compound	symmetry	case	functional	phonon-limited resistivity at 300 K [μΩ cm]	experiment
B2 MgAg	Pm-3m	-	DFT (PBEsol)	4	resistivity = 4.873 μΩ cm
Ta	Im-3m	-0.5% biaxial strain in the (001) plane	DFT (PBEsol)	12	unstrained Ta (Im-3m): resistivity = 13.1 μΩ cm (polycrystal, 293 K, handbook value)
body-centered tetragonal indium	-	at 0.5 GPa	r2SCAN meta-GGA	10	In (I4/mmm) at ambient pressure: resistivity = 8.8 μΩ cm (293 K)
Hf2Al	I4/mcm	on the lattice of Hf2Ni	DFT (PBEsol)	32	-
zirconium diboride	P6/mmm	on the lattice of TaB2	DFT (PBEsol)	3	unstrained ZrB2 (hexagonal, P6/mmm): resistivity = 9.2 μΩ cm
CsCl-type RuTi	-	-	r2SCAN meta-GGA	5	-
CaSn	Cmcm	-	DFT (PBEsol)	41	-
purple plague (AuAl2)	Fm-3m	at 10 GPa	DFT (PBEsol)	5	AuAl2 (face-centred cubic, Fm-3m) at ambient pressure: resistivity = 7.9 μΩ cm
ZrTa2C3	P-3m1	-	r2SCAN meta-GGA	21	-
Ti3AlB	Pm-3m	-	DFT (PBEsol)	49	-
delta-titanium nitride	-	at 1.5 GPa	DFT (PBEsol)	14	TiN (Fm-3m) at ambient pressure: resistivity = 21.7 μΩ cm (bulk)
fluorite-type LaH2	Fm-3m	-1.5% biaxial strain in the (001) plane	r2SCAN meta-GGA	21	unstrained LaH2 (Fm-3m): resistivity = 30 μΩ cm (295 K)